First-principles data

According to MS2, L12 PdAu3 (space group Pm-3m) has a formation energy from the elements of -0.1 eV atom⁻¹. In experiments on PdAu3 (alloy, Fm-3m), the formation enthalpy is -32 kJ/mol (298 K, direct reaction calorimetry).

According to DFT (r2SCAN), brucite Mg(OH)2 (space group P-3m1) has a formation energy from the elements of -1.9 eV atom⁻¹. When Mg(OH)2 (P-3m1) is measured, the formation enthalpy is -218.7 kcal/mol (291 K, precipitated solid).